## LaIn4AgS8 (space group R3m)
PET-OMat-S (machine-learned potential) results
energy of formation: -0.76 eV per atom

## Al1 Ca2 Mg3 (space group No. 166)
PBEsol results
energy of formation: -0.15 eV per atom

## F6 Li1 Rb1 Te1 (space group No. 149)
PBEsol results
energy of formation: -2.47 eV per atom

## Al1 Pt2 V1 (space group No. 225)
SCAN+rVV10 results
energy of formation: -0.86 eV per atom

## Mg2V2Zr (space group I4/mmm)
r2SCAN results
remark: not the ground state; doubtful
energy of formation: 0.35 eV per atom

## CsRb4I5 (space group Immm)
r2SCAN+D3(BJ)-ATM results
energy of formation: -1.92 eV per atom

## B1 Cl1 Mg2 N2 (space group No. 15)
HSE06 results
energy of formation: -1.25 eV per atom

## Al2 Hf1 Mg1 O6 (space group No. 146)
HSE06 results
remark: doubtful: it includes the strain energy of another functional's geometry
energy of formation: -3.16 eV per atom

## Re2 S3 Te1 (space group No. 6)
rev-vdW-DF2 results
energy of formation: -0.33 eV per atom

## SbTe5 (space group P2/m)
r2SCAN+SOC results
energy of formation: 0.01 eV per atom

## Al5 Nb3 (space group No. 65)
LDA results
energy of formation: -0.31 eV per atom

## N6 Ta3 Ti1 V2 (space group No. 174)
PET-OMAD-S (machine-learned potential) results
energy of formation: -1.29 eV per atom

## Cd4 S3 Se1 (space group No. 8)
optB88-vdW results
remark: doubtful: it includes the strain energy of another functional's geometry
energy of formation: -0.69 eV per atom

## Li3 Se2 Te2 V1 (space group No. 35)
MACE-MPA-0 (machine-learned potential) results
energy of formation: -0.83 eV per atom

## La3FeIn (space group P4mm)
PBEsol results
energy of formation: -0.23 eV per atom

## K1 Li2 Sb1 (space group No. 166)
HSE06 results
energy of formation: -0.65 eV per atom

## HfNbAsP (space group P63mc)
vdW-DF3-opt1 results
remark: doubtful: it includes the strain energy of another functional's geometry
energy of formation: -0.99 eV per atom

## Mg2 Pd1 Sc2 (space group No. 139)
OFR2 results
energy of formation: -0.37 eV per atom

## Bi1 Sb3 Sc6 Te2 (space group No. 5)
r2SCAN results
energy of formation: -1.18 eV per atom

## Cu2 S1 Te3 V1 (space group No. 8)
r2SCAN results
remark: doubtful: it includes the strain energy of another functional's geometry
energy of formation: -0.32 eV per atom

## Br4 Cl2 Rb2 Ti1 (space group No. 139)
PET-OMAD-S (machine-learned potential) results
energy of formation: -1.70 eV per atom

## zinc-blende SiGe (space group F-43m)
PET-MAD-S 1.6 (machine-learned potential) results
energy of formation: 0.01 eV per atom

## CsN3 (space group R-3m)
WC results
energy of formation: -0.37 eV per atom
observed: CsN3 (I4/mcm): formation enthalpy = -19.66 kJ/mol (298.15 K, National Bureau of Standards evaluation of thermochemical measurements)

## Ir1 Sn1 Te4 (space group No. 12)
mBEEF results
remark: doubtful: it includes the strain energy of another functional's geometry
energy of formation: -0.23 eV per atom